Q: What does SevenNet-0 (machine-learned potential) give for La2RuZn3 [R-3m, #166] (remark: doubtful: it relaxed to a cell whose proportions differ from the given one's by over 8%)?
A: The shear modulus (Hill average) is 11.93 GPa, the Young's modulus (Hill average) is 34.08 GPa, the elastic constant C11 is 96.79 GPa, the elastic constant C12 is 89.15 GPa, the elastic constant C13 is 58.37 GPa and the elastic constant C33 is 107.8 GPa.

Q: What does PET-OMat-S (machine-learned potential) give for Ca2S3Y [P-3m1, #164]?
A: The shear modulus (Hill average) is 44.45 GPa, the Young's modulus (Hill average) is 109.5 GPa, the elastic constant C11 is 123.9 GPa, the elastic constant C12 is 34.67 GPa, the elastic constant C13 is 44.67 GPa and the elastic constant C33 is 115.0 GPa.

Task: estimate the DFT-LDA result for KSTl [P2_1/m, #11].
Answer: shear modulus (Hill average) 11.00 GPa, Young's modulus (Hill average) 28.52 GPa, Poisson's ratio (Hill average) 0.296, longitudinal speed of sound in a polycrystal 2.684 km/s and transverse speed of sound in a polycrystal 1.445 km/s

Task: estimate the DFT (PBEsol) result for GaIn2LaO6 [R-3, #148].
Answer: shear modulus (Hill average) 56.91 GPa, Young's modulus (Hill average) 148.8 GPa, elastic constant C11 242.5 GPa, elastic constant C12 103.3 GPa and elastic constant C13 69.94 GPa

Task: estimate the DFT (PBEsol) result for SrTiO3 [P21/m].
Answer: shear modulus (Hill average) 33.61 GPa, Young's modulus (Hill average) 88.35 GPa, Poisson's ratio (Hill average) 0.314, longitudinal speed of sound in a polycrystal 5.743 km/s and transverse speed of sound in a polycrystal 2.988 km/s
Experimentally, SrTiO3 (Pm-3m) has a shear modulus of 116.8 GPa, a Young's modulus of 285 GPa and a Poisson's ratio of 0.232 (bulk). Experimentally, SrTiO3 (perovskite, Pm-3m) has a transverse speed of sound of 4.77 km/s (isotropic aggregate). Experimentally, SrTiO3 (perovskite, cubic, Pm-3m) has a longitudinal speed of sound of 8.029 km/s (298 K, Hill average of single-crystal constants, ultrasonic pulse).

Task: estimate the DFT (PBEsol) result for Br3CdCl3RbSb [P1, #1].
Answer: shear modulus (Hill average) 4.42 GPa, Young's modulus (Hill average) 11.86 GPa, highest zone-centre vibration of the computed cell 225.6 cm⁻¹, energy of mixing from RbCdSbCl6 and RbCdSbBr6 in the P312 structure -0.291 meV/atom, Poisson's ratio (Hill average) 0.341 and longitudinal speed of sound in a polycrystal 2.274 km/s

Task: estimate the PET-OMat-S (machine-learned potential) result for Ag2Pd2Zn [I4/mmm, #139].
Answer: shear modulus (Hill average) 40.62 GPa, Young's modulus (Hill average) 109.0 GPa, elastic constant C11 159.8 GPa, elastic constant C12 80.87 GPa, elastic constant C13 103.9 GPa and elastic constant C33 137.6 GPa

Task: estimate the PET-OMAD-S (machine-learned potential) result for AlCHf2 [R-3m, #166].
Answer: shear modulus (Hill average) 81.55 GPa, Young's modulus (Hill average) 200.4 GPa, elastic constant C11 258.7 GPa, elastic constant C12 62.35 GPa, elastic constant C13 59.21 GPa and elastic constant C33 231.2 GPa

Task: estimate the PET-OMAD-S (machine-learned potential) result for Zr3CN2 [Cm].
Answer: shear modulus (Hill average) 84.78 GPa, Young's modulus (Hill average) 223.8 GPa, Poisson's ratio (Hill average) 0.320, longitudinal speed of sound in a polycrystal 6.763 km/s, transverse speed of sound in a polycrystal 3.482 km/s and elastic Debye temperature 501.3 K

Q: What does PET-OMAD-S (machine-learned potential) give for Ta3W4Mo [Pmm2]?
A: The shear modulus (Hill average) is 98.53 GPa, the Young's modulus (Hill average) is 261.2 GPa, the Poisson's ratio (Hill average) is 0.326, the longitudinal speed of sound in a polycrystal is 4.709 km/s, the transverse speed of sound in a polycrystal is 2.395 km/s and the elastic Debye temperature is 313.2 K.

Q: What does PET-OMat-S (machine-learned potential) give for GaMo2Ni [F-43m, #216]?
A: The shear modulus (Hill average) is 28.18 GPa, the Young's modulus (Hill average) is 80.57 GPa, the elastic constant C11 is 198.2 GPa, the elastic constant C12 is 186.3 GPa, the elastic constant C44 is 67.94 GPa and the Poisson's ratio (Hill average) is 0.429.

Q: What does MACE-MPA-0 (machine-learned potential) give for BrO4Sb2Tl [P4/mmm, #123]?
A: The shear modulus (Hill average) is 25.54 GPa, the Young's modulus (Hill average) is 66.64 GPa, the elastic constant C11 is 155.0 GPa, the elastic constant C12 is 103.1 GPa, the elastic constant C13 is 21.74 GPa and the elastic constant C33 is 45.90 GPa.